First-principles data

Formula, Symmetry, Case, Functional, V/N [A^3/atom], experiment
1T-PtS2, P-3m1, -, r2SCAN+D3(BJ), 18.5, volume = 18.26 Å³/atom (diffraction)
SrCaLa2Rh, "P4/mmm, No. 123", -, SG4, 36.4, -
HgSnSe, Cmme, at 3 GPa, r2SCAN, 25.4, -
In2ZrF6, "C2/m, No. 12", under uniaxial strain of -1% in the [100] direction, PBEsol, 18.9, -
ordered ZnSe0.8Te0.2, "R3m, No. 160", -, Stillinger-Weber (force field), 24.0, -
CaMg2As2, "P-3m1, No. 164", -, r2SCAN, 23.3, volume = 23.26 Å³/atom (diffraction)
NbRh2Al, "Fm-3m, No. 225", -, HSE06, 14.8, -
Y2PdRh, "P4/mmm, No. 123", -, rev-vdW-DF2, 20.4, -
Nb2Mn3Ge, R-3m, -, r2SCAN, 14.2, -
TaIrGe, "F-43m, No. 216", "(110) biaxial strain, ε = -1%", PET-MAD-S 1.6 (machine-learned potential), 17.8, -
MnCd3O4, "Pmmm, No. 47", -, HSE12s, 12.4, -
Cs2KRhCl6, "Fm-3m, No. 225", -, PBEsol, 29.1, -
Ti5Cd, "P2/m, No. 10", -, OFR2, 17.3, -
Nb3Ru, "Fm-3m, No. 225", -, AM05, 16.4, -
RbScTe2, P63/mmc, -, PBEsol, 32.8, -
CsRbSr2As2, "P4mm, No. 99", -, LC-ωPBE, 39.8, -